Within OFR2, A15 AlNb₃ is found to have an E_f of -0.21 eV per atom. As measured, it has a formation enthalpy of -77 kJ/mol (powder, 298 K, Knudsen effusion vapour pressure).

Within PET-OMat-S (machine-learned potential), GaAlPt₂NiTi (#25) ((2+2) SL) is found to have an E_f of -0.67 eV per atom.

AgTi₂Zr₂ (#67) ((2+2) SL) was studied in MACE-MPA-0 (machine-learned potential) (remark: doubtful: it relaxed to a cell whose proportions differ from the given one's by over 8%), where its E_f equals 0.00 eV per atom.

NiPtCo (#187) was studied in MACE-MPA-0 (machine-learned potential), where its E_f equals -0.01 eV per atom.

Within r²SCAN, FeSrO₂ (#63) is found to have an E_f of -2.16 eV per atom.

Within RPA@PBEsol, VTe2 (P-3m1) (remark: doubtful: it includes the strain energy of another functional's geometry) is found to have an E_f of -0.40 eV per atom.

Within r²SCAN, GaPd₂Sr (#59) is found to have an E_f of -0.75 eV per atom.

TaWRh4Ni2 (Cm) (2 + 2 superlattice) was studied in GGA-PBEsol, where its E_f equals -0.38 eV per atom.

Rh₂MoW (#123) was studied in RPA@r2SCAN, where its E_f equals -0.16 eV per atom.

Within PBEsol+D3(BJ), Hg₂CaBaGe₂ (#164) ((1+1) SL) (remark: doubtful: it includes the strain energy of another functional's geometry) is found to have an E_f of -0.59 eV per atom.

PdNiCo₂Hf₄ (#25) ((1+1) SL) was studied in HSE (remark: doubtful: it includes the strain energy of another functional's geometry), where its E_f equals -0.38 eV per atom.

3R-MoSe2 (R3m) was studied in rSCAN (remark: doubtful: it includes the strain energy of another functional's geometry), where its E_f equals -0.75 eV per atom. When MoSe2 (P63/mmc) is measured, the formation enthalpy is -234.2 kJ/mol (powder, 298.15 K, fluorine-combustion calorimetry).

Cr₂Ti (#227) was studied in RPA@r2SCAN, where its E_f equals -0.10 eV per atom.

CoNbSi (#62) was studied in optB86b-vdW (remark: doubtful: it includes the strain energy of another functional's geometry), where its E_f equals -0.73 eV per atom.

Bi₂Zn₂CaBaH₂ (#6) ((1+1) SL) was studied in GGA-PBEsol, where its E_f equals -0.52 eV per atom.

Within HSE, Sr2Pt4SnGeSi2 (P-4m2) (1 + 1 superlattice) (remark: doubtful: it includes the strain energy of another functional's geometry) is found to have an E_f of -0.93 eV per atom.

Ir₃Ru₃V₂ (#166) ((1+1) SL) was studied in LDA (remark: doubtful: it includes the strain energy of another functional's geometry), where its E_f equals -0.31 eV per atom.

Within LDA, BiInTeSe (#160) ((1+1) SL) is found to have an E_f of -0.30 eV per atom.

RhIn2 (Fm-3m) was studied in RPA@r2SCAN, where its E_f equals -0.34 eV per atom.

RuPd₅ (#65) was studied in revTPSS (remark: doubtful: it includes the strain energy of another functional's geometry), where its E_f equals 0.12 eV per atom.

BiCdBaH (#129) was studied in rev-vdW-DF2 (remark: doubtful: it includes the strain energy of another functional's geometry), where its E_f equals -0.55 eV per atom.

Mg2Au4AlGa (P-6m2) (2 + 2 superlattice) was studied in PET-OMAD-S (machine-learned potential), where its E_f equals -0.49 eV per atom.

Within RPA@r2SCAN, CuCaSb (#216) is found to have an E_f of -0.70 eV per atom.

AgF₂ (#71) was studied in SCAN+rVV10 (remark: doubtful: it includes the strain energy of another functional's geometry), where its E_f equals -1.26 eV per atom. When AgF2 (Pbca) is measured, the formation enthalpy is -86 kcal/mol, or -1.24 eV/atom (298 K).

Cu₂PtLa (#160) was studied in GGA-PBEsol, where its E_f equals -0.46 eV per atom.

Within GGA-PBEsol, AlOs₄ (#87) is found to have an E_f of 0.09 eV per atom.

Within PBEsol+D3(BJ), AuAgK₂Rb₂P₂ (#5) ((1+1) SL) (remark: doubtful: it includes the strain energy of another functional's geometry) is found to have an E_f of -0.38 eV per atom.

VZn₂Se₄ (#82) was studied in GGA-PBEsol, where its E_f equals -0.48 eV per atom.

Within RPA@r2SCAN, TaN (#194) is found to have an E_f of -1.18 eV per atom. Experiment gives TaN (phase not stated) a formation enthalpy of -58.2 kcal/mol (298 K).

Pt₃Ni₃Cu₂Rh₂Ta₂ (#160) ((1+1) SL) was studied in GGA-PBEsol, where its E_f equals -0.16 eV per atom.

Within r2SCAN+rVV10, PtPdSi (#129) is found to have an E_f of -0.66 eV per atom.

RuMoSi (#62) was studied in SOGGA (remark: doubtful: it includes the strain energy of another functional's geometry), where its E_f equals -0.47 eV per atom.